Computed values

Q: What does DFT (PBEsol) give for GeSn2N4 (Pm)?
A: The calculated band gap is 0.20 eV.

Task: estimate the HSEsol result for a sheet of Sb4S3Te3.
Answer: calculated band gap 1.20 eV

Q: What does PBEsol+D3(BJ) give for ordered Mg<sub>3</sub>Sb<sub>1.5</sub>As<sub>0.5</sub> (R-3m) (P = 4 GPa) (remark: doubtful: the gap is so narrow that the bands may be crossed or inverted)?
A: The calculated band gap is 0.14 eV.

Task: estimate the hybrid DFT (HSE06) result for 4H-ZnS (initial symmetry P63mc, configuration 2).
Answer: calculated band gap 3.51 eV
Experimentally, it has a band gap of 3.85 eV (4H).

Q: What does rev-vdW-DF2 give for ZrSSe (P3m1)?
A: The calculated band gap is 0.48 eV.
In the lab, ZrSSe (P-3m1) shows a band gap of 1.46 eV (single crystal, n-type, approximate).

Q: What does HSE06@PBE give for Be2C (Fm-3m)?
A: The calculated band gap is 1.91 eV.

Q: What does DFT (PBEsol) give for ZnGeN<sub>2</sub> (R3m) ((0001) in-plane biaxial strain of -0.8%)?
A: The calculated band gap is 0.00 eV.
In the lab, unstrained ZnGeN2 (Pna21) shows a band gap of 3.4 eV (photoluminescence).

Q: What does HSEsol give for SnTe (R3m) (remark: doubtful: the step to a band edge, which was taken from another method's bands, may not hold here)?
A: The calculated band gap is 0.00 eV.
In experiments on SnTe (rock salt, Fm-3m), the band gap is 0.18 eV.

Q: What does B3LYP give for layered hexagonal AlN (uniaxial strain ∥ [0001]: -1.2%)?
A: The calculated band gap is 5.27 eV.
In experiments on unstrained AlN (wurtzite, P63mc), the band gap is 6.2 eV (298 K).

Q: What does DFT (PBEsol) give for TaSi<sub>3</sub>C<sub>4</sub> (Pm)?
A: The calculated band gap is 0.00 eV.

Task: estimate the SCAN result for Pb<sub>2</sub>SnSe<sub>3</sub> (Pmmm) (P = 4.5 GPa).
Answer: calculated band gap 0.00 eV
Experiment gives Pb2SnSe3 (alloy, Fm-3m) a band gap of 0.1 eV (film, doped, 2 K, infrared Landau-level magneto-spectroscopy).

Task: estimate the GW (G0W0 from PBE) result for ordered In<sub>0.5</sub>Al<sub>0.5</sub>N (P3m1).
Answer: calculated band gap 1.53 eV
As measured, In0.5Al0.5N (alloy, wurtzite, P63mc) has an optical gap of 2.56 eV (film, sputtered on sapphire, degenerate n-type 10^20-10^21 cm-3, Burstein-Moss shifted).

Task: estimate the HSE03 result for CaMnAsBi (I4/mmm) ((001) in-plane biaxial strain of +4.5%) (remark: doubtful: the step to a band edge, which was taken from another method's bands, may not hold here).
Answer: calculated band gap 0.56 eV

Q: What does DFT (r2SCAN) give for ZrTa<sub>3</sub>C<sub>4</sub> (C2/m) (+1% equibiaxial strain in (001), other strain components zero)?
A: The calculated band gap is 0.00 eV.

Q: What does TPSS give for SiC (Pmm2)?
A: The calculated band gap is 0.00 eV.
In the lab, SiC (4H, P63mc) shows a band gap of 3.3 eV (approximate).

Q: What does r2SCAN+rVV10 give for rhombohedral GeSe (R3m)?
A: The calculated band gap is 0.49 eV.
Measurements on GeSe (orthorhombic, Pnma) find a band gap of 1.14 eV (single crystal).